Computed values

PBEsol gives W3Ni in Pm-3m a formation energy of 0.2 eV per atom.
PBEsol gives γ′-AlNi3 in Pm-3m a density of states within about 0.4 eV of the Fermi level of 0.851 states/eV per atom, a spin polarisation near the Fermi level of -29.70 %, a largest spin moment on one atom of 0.256 μB, a Drude plasma energy (mean over directions) of 4.354 eV, a resistivity times mean free path, ρλ (mean over directions) of 9.661 10⁻¹⁶ Ω m² and an energy of mixing from Al and Ni in the Fm-3m structure of -428.8 meV/atom. In the lab, AlNi3 (Pm-3m) shows an ordered moment of 0.075 μB (cubic Cu3Au type (L1_2), for Ni, magnetisation).
TPSS gives the (010) face of Cd3S2Se in Imm2 (12.6 Å slab) an electron affinity of 4.3 eV.
r2SCAN predicts that In3GaAs2P2 in Amm2 has a bulk modulus of 66 GPa.
PBE0@PBE gives a neutral oxygen vacancy (V_O) (site 2 of 3) in SiO2 in I-4m2 (supercell of 30 atoms) a calculated widest gap near the Fermi level of 7.303 eV and a calculated gap between filled and empty levels of 7.303 eV. In experiments on undoped SiO2 (phase not stated), the band gap is 9.0 eV (indirect).
SCAN predicts that a neutral silicon vacancy (V_Si) (site 2 of 2) in GeSi5N8 in I-4 (supercell of 28 atoms) has a net spin moment of the cell of 4 μB and a largest spin moment on one atom of 0.261 μB.
PBEsol gives a two-dimensional structure of HfTiSe4 in C2/m (1L) a work function of 5.3 eV.
r2SCAN predicts that a two-dimensional structure of InGaTeSe has a calculated band gap of 1.5 eV.
MACE-MPA-0+D3(BJ) (machine-learned potential) predicts that a two-dimensional structure of BiSbI6 in P312 (layer count 2) has a cleavage energy of 0.2 J/m².
vdW-DF gives silicon incorporated on the aluminum sublattice (Si_Al) (site 3 of 3) in GaAl3O6 in R3 (doped with 8.33% silicon) a calculated widest gap near the Fermi level of 4.534 eV and a calculated gap between filled and empty levels of 0.000 eV. Experimentally, GaAl3O6 (alloy, R-3c) has a band gap of 7.88 eV (film, XPS energy-loss onset).
PBE predicts that a neutral rhenium vacancy (V_Re) in Cs2ReCl6 in Fm-3m (supercell of 36 atoms) has a net spin moment of the cell of 5 μB and a largest spin moment on one atom of 1.577 μB.
LDA predicts that a thin (100)-oriented layer of RuO2 (~9 Å thick, outermost O replaced by S) has a density of states within about 0.2 eV of the Fermi level of 0.694 states/eV per atom.